Computed values

compound	space group	functional	remark	result	measured
NiPd	C2/m	EAM (force field)	-	modulus of rigidity (Hill average) 44.43 GPa; Young's modulus (Voigt–Reuss–Hill average) 121.7 GPa; Poisson's ratio (Hill) 0.369; aggregate compressional wave velocity V_P 4.528 km/s; polycrystalline shear wave velocity 2.062 km/s; Θ_D (elastic) 293.4 K	-
W3S4Se2	Cm	SevenNet-0+D3(BJ) (machine-learned potential)	-	modulus of rigidity (Hill average) 26.35 GPa; Young's modulus (Voigt–Reuss–Hill average) 70.27 GPa; Poisson's ratio (Hill) 0.334	-
ordered Sn0.25Si0.5Ge0.25O2	P-1	rigid-ion Morse (force field)	-	modulus of rigidity (Hill average) 137.9 GPa; Young's modulus (Voigt–Reuss–Hill average) 354.3 GPa; maximum zone-centre phonon frequency ω_max of the modelled cell 971.2 1/cm; excess enthalpy over a mechanical mixture of C2/m SnGe3O8 and C2/m SnSi3O8 5.589 meV atom⁻¹; Poisson's ratio (Hill) 0.284; aggregate compressional wave velocity V_P 9.126 km/s	-
ScSbSe2Te	R3m	MACE-MPA-0+D3(BJ) (machine-learned potential)	-	modulus of rigidity (Hill average) 22.79 GPa; Young's modulus (Voigt–Reuss–Hill average) 57.38 GPa; elastic stiffness coefficient c11 72.31 GPa; elastic stiffness coefficient c12 21.66 GPa; elastic stiffness coefficient c13 27.33 GPa; elastic stiffness coefficient c33 60.21 GPa	-
MoO3	P6/mmm	PBEsol	-	modulus of rigidity (Hill average) 106.6 GPa; Young's modulus (Voigt–Reuss–Hill average) 264.8 GPa; elastic stiffness coefficient c11 357.3 GPa; elastic stiffness coefficient c12 82.97 GPa; elastic stiffness coefficient c13 34.27 GPa; elastic stiffness coefficient c33 532.9 GPa	-
ordered Zn0.75Cd0.25As2	C222	PBEsol	-	modulus of rigidity (Hill average) 27.35 GPa; Young's modulus (Voigt–Reuss–Hill average) 69.85 GPa; maximum zone-centre phonon frequency ω_max of the modelled cell 256.5 1/cm; excess enthalpy over a mechanical mixture of I4122 CdAs2 and I4122 ZnAs2 2.380 meV atom⁻¹; Poisson's ratio (Hill) 0.277; aggregate compressional wave velocity V_P 3.913 km/s	-
Zn3Cd2MgO6	P31m	SevenNet-0 (machine-learned potential)	-	modulus of rigidity (Hill average) 32.01 GPa; Young's modulus (Voigt–Reuss–Hill average) 87.83 GPa; maximum zone-centre phonon frequency ω_max of the modelled cell 537.6 1/cm; excess enthalpy over a mechanical mixture of P3m1 CdZnO2 and P3m1 MgZnO2 -4.740 meV atom⁻¹; Poisson's ratio (Hill) 0.372; aggregate compressional wave velocity V_P 5.380 km/s	-
HfWO4	P21	PET-OMAD-S (machine-learned potential)	-	modulus of rigidity (Hill average) 106.4 GPa; Young's modulus (Voigt–Reuss–Hill average) 278.9 GPa; Poisson's ratio (Hill) 0.311; aggregate compressional wave velocity V_P 5.944 km/s; polycrystalline shear wave velocity 3.114 km/s; Θ_D (elastic) 469.7 K	-
ZrGeSi4N8	Pm	GFN1-xTB (tight binding)	-	modulus of rigidity (Hill average) 48.73 GPa; Young's modulus (Voigt–Reuss–Hill average) 129.5 GPa; maximum zone-centre phonon frequency ω_max of the modelled cell 995.9 1/cm; Poisson's ratio (Hill) 0.329; aggregate compressional wave velocity V_P 7.050 km/s; polycrystalline shear wave velocity 3.559 km/s	-
ordered MoSSe0.25Te0.75	P3m1	PET-OMat-S+D3(BJ) (machine-learned potential)	-	modulus of rigidity (Hill average) 35.20 GPa; Young's modulus (Voigt–Reuss–Hill average) 87.65 GPa; elastic stiffness coefficient c11 179.7 GPa; elastic stiffness coefficient c12 56.38 GPa; elastic stiffness coefficient c13 15.94 GPa; elastic stiffness coefficient c33 62.85 GPa	-
InNaF4	R-3m	SevenNet-0 (machine-learned potential)	-	modulus of rigidity (Hill average) 21.84 GPa; Young's modulus (Voigt–Reuss–Hill average) 58.22 GPa; elastic stiffness coefficient c11 102.5 GPa; elastic stiffness coefficient c12 64.61 GPa; elastic stiffness coefficient c13 34.10 GPa; elastic stiffness coefficient c33 72.41 GPa	-
NiPd2IrGe2	P2_1/m	SevenNet-0 (machine-learned potential)	-	modulus of rigidity (Hill average) 21.27 GPa; Young's modulus (Voigt–Reuss–Hill average) 60.81 GPa; Poisson's ratio (Hill) 0.429; aggregate compressional wave velocity V_P 3.892 km/s; polycrystalline shear wave velocity 1.369 km/s; Θ_D (elastic) 188.5 K	-
Cd5ZnP2As2	Cmmm	PET-OMat-S (machine-learned potential)	-	modulus of rigidity (Hill average) 11.47 GPa; Young's modulus (Voigt–Reuss–Hill average) 30.50 GPa; Poisson's ratio (Hill) 0.330; aggregate compressional wave velocity V_P 2.851 km/s; polycrystalline shear wave velocity 1.436 km/s; Θ_D (elastic) 163.8 K	-
Ag4Cu3Al	Pmm2	PET-OMAD-S (machine-learned potential)	-	modulus of rigidity (Hill average) 33.02 GPa; Young's modulus (Voigt–Reuss–Hill average) 91.03 GPa; Poisson's ratio (Hill) 0.379	-
V3NbTa2N6	P31m	PET-MAD-S 1.6 (machine-learned potential)	-	modulus of rigidity (Hill average) 45.92 GPa; Young's modulus (Voigt–Reuss–Hill average) 129.4 GPa; maximum zone-centre phonon frequency ω_max of the modelled cell 634.8 1/cm; excess enthalpy over a mechanical mixture of P3m1 NbVN2 and P3m1 TaVN2 -3.090 meV atom⁻¹	-
ordered Ba0.5Ca0.5AlGa3	C222	MACE-MPA-0 (machine-learned potential)	-	modulus of rigidity (Hill average) 21.74 GPa; Young's modulus (Voigt–Reuss–Hill average) 55.88 GPa; maximum zone-centre phonon frequency ω_max of the modelled cell 233.4 1/cm; excess enthalpy over a mechanical mixture of Cmmm BaCaAl8 and Cmmm BaCaGa8 -14.64 meV atom⁻¹	-
ordered Zn0.5Cd0.5In2Se4	C2	PET-MAD-S 1.6+D3(BJ) (machine-learned potential)	-	modulus of rigidity (Hill average) 18.05 GPa; Young's modulus (Voigt–Reuss–Hill average) 46.05 GPa; maximum zone-centre phonon frequency ω_max of the modelled cell 226.7 1/cm; excess enthalpy over a mechanical mixture of Aem2 CdIn2Se4 and Aem2 ZnIn2Se4 1.321 meV atom⁻¹	-
Cd3CaGe	P4/nmm	PET-MAD-S 1.6 (machine-learned potential)	-	modulus of rigidity (Hill average) 15.39 GPa; Young's modulus (Voigt–Reuss–Hill average) 41.79 GPa; elastic stiffness coefficient c11 67.21 GPa; elastic stiffness coefficient c12 37.22 GPa; elastic stiffness coefficient c13 36.43 GPa; elastic stiffness coefficient c33 89.52 GPa	-
ordered Ba0.5Sr0.5HfO3	I-42m	PBE	-	modulus of rigidity (Hill average) 99.73 GPa; Young's modulus (Voigt–Reuss–Hill average) 245.5 GPa; elastic stiffness coefficient c11 268.9 GPa; elastic stiffness coefficient c12 80.33 GPa; elastic stiffness coefficient c13 89.39 GPa; elastic stiffness coefficient c33 317.3 GPa	-
CdHgSSe	P3m1	MACE-MPA-0+D3(BJ) (machine-learned potential)	-	modulus of rigidity (Hill average) 10.96 GPa; Young's modulus (Voigt–Reuss–Hill average) 30.62 GPa; elastic stiffness coefficient c11 63.62 GPa; elastic stiffness coefficient c12 44.60 GPa; elastic stiffness coefficient c13 36.90 GPa; elastic stiffness coefficient c33 80.59 GPa	-
ordered Sn0.2Si0.3Ge0.5	Cm	PET-OMat-S (machine-learned potential)	-	modulus of rigidity (Hill average) 38.88 GPa; Young's modulus (Voigt–Reuss–Hill average) 95.39 GPa; Poisson's ratio (Hill) 0.227; hardness (Vickers, empirical estimate) 5.871 GPa; aggregate compressional wave velocity V_P 4.901 km/s; polycrystalline shear wave velocity 2.914 km/s	-
zinc-blende InSb	-	PBEsol	doubtful: the k-mesh, or the interpolation on it, may be too coarse	modulus of rigidity (Hill average) 13.10 GPa; Young's modulus (Voigt–Reuss–Hill average) 35.64 GPa; elastic stiffness coefficient c11 56.32 GPa; elastic stiffness coefficient c12 35.73 GPa; elastic stiffness coefficient c44 15.39 GPa; Poisson's ratio (Hill) 0.360	shear modulus 22.1 GPa (isotropic average of measured elastic constants), Young's modulus 61.9 GPa (zincblende, isotropic polycrystal average), C11 67.2 GPa (zincblende, 298 K), C12 36.5 GPa (single crystal, 298 K, adiabatic), C44 30.2 GPa (cubic, single crystal, 298 K), Poisson's ratio 0.298 (isotropic average of measured elastic constants)
ZnSiN2	P3m1	PET-OMat-S (machine-learned potential)	-	modulus of rigidity (Hill average) 91.46 GPa; Young's modulus (Voigt–Reuss–Hill average) 231.0 GPa; elastic stiffness coefficient c11 294.3 GPa; elastic stiffness coefficient c12 111.9 GPa; elastic stiffness coefficient c13 73.52 GPa; elastic stiffness coefficient c33 354.1 GPa	-
Ni3Fe2Mn	Pmmm	MACE-MPA-0 (machine-learned potential)	-	modulus of rigidity (Hill average) 86.96 GPa; Young's modulus (Voigt–Reuss–Hill average) 220.7 GPa	-